With PBE+D3(BJ), we obtain for CdI2-type MgI<sub>2</sub> (P-3m1, trigonal) a cell volume per atom of 33.5 Å3/atom. When it is measured, the volume is 34.18 Å³/atom (150 K, diffraction).

With PET-OMAD-S (machine-learned potential), we obtain for hexagonal TlScS<sub>2</sub> (thallium scandium sulfide) (P6<sub>3</sub>/mmc, hexagonal) a cell volume per atom of 22.2 Å3/atom.

With PET-OMat-S (machine-learned potential), we obtain for Cu2CeGe2 (I4/mmm, #139) (+0.75% biaxial strain in the (001) plane) a cell volume per atom of 17.7 Å3/atom.

Calculations on orthorhombic Al<sub>3</sub>P<sub>2</sub>As (Imm2, orthorhombic) with PET-OMAD-S+D3(BJ) (machine-learned potential) yield a cell volume per atom of 20.7 Å3/atom.

Calculations on HfZrO4 (Pc) with GGA-PBEsol yield a cell volume per atom of 11.1 Å3/atom.

Calculations on orthorhombic Mn<sub>2</sub>Co<sub>2</sub>N (manganese cobalt nitride) (Cmmm, orthorhombic) with PET-OMat-S (machine-learned potential) yield a cell volume per atom of 10.2 Å3/atom.

With LDA, we obtain for tetragonal ZrOS (P4/nmm, tetragonal) (uniaxial strain ε = -3% along [110]) a cell volume per atom of 13.1 Å3/atom. When unstrained ZrOS (P213) is measured, the volume is 15.40 Å³/atom (diffraction).

With PBE+D3(BJ), we obtain for SbVAs2Cl2 (P-6m2, #187) a cell volume per atom of 22.8 Å3/atom.

With r²SCAN, we obtain for orthorhombic HfZrTi<sub>2</sub>Se<sub>8</sub> (hafnium zirconium titanium selenide) (C222, orthorhombic) ((010)-plane biaxial strain: -1.5%) a cell volume per atom of 24.6 Å3/atom.

With GGA-PBEsol, we obtain for Cs2SnBr3I3 (Fmm2) a cell volume per atom of 39.3 Å3/atom.

With GGA-PBEsol, we obtain for cubic Ba<sub>2</sub>TiHfO<sub>6</sub> (barium titanium hafnium oxide) (Fm-3m, cubic) (at a pressure of 8 GPa) a cell volume per atom of 13.0 Å3/atom.

With LDA, we obtain for WSSe (R3m) (at 3 GPa) a cell volume per atom of 17.4 Å3/atom.

With PET-OMat-S (machine-learned potential), we obtain for Gd2CuO4 (I4/mmm) (-1.5% uniaxial strain along [001]) a cell volume per atom of 12.9 Å3/atom. As measured, unstrained Gd2CuO4 (I4/mmm) has a volume of 12.75 Å³/atom (diffraction).

Calculations on monoclinic CuSbSe<sub>2</sub>O<sub>8</sub> (Pm, monoclinic) with GGA-PBE yield a cell volume per atom of 16.0 Å3/atom.

With GGA-PBEsol, we obtain for orthorhombic IrMoO<sub>5</sub> (iridium molybdenum oxide) (Amm2, orthorhombic) ((001)-plane biaxial strain: -0.8%) a cell volume per atom of 12.8 Å3/atom.

Calculations on tetragonal Mn-Co-Pt compound Mn<sub>3</sub>Co<sub>3</sub>Pt<sub>2</sub> (P4mm, tetragonal) ((001)-plane biaxial strain: +2%) with MACE-MPA-0 (machine-learned potential) (remark: not the ground state) yield a cell volume per atom of 13.4 Å3/atom.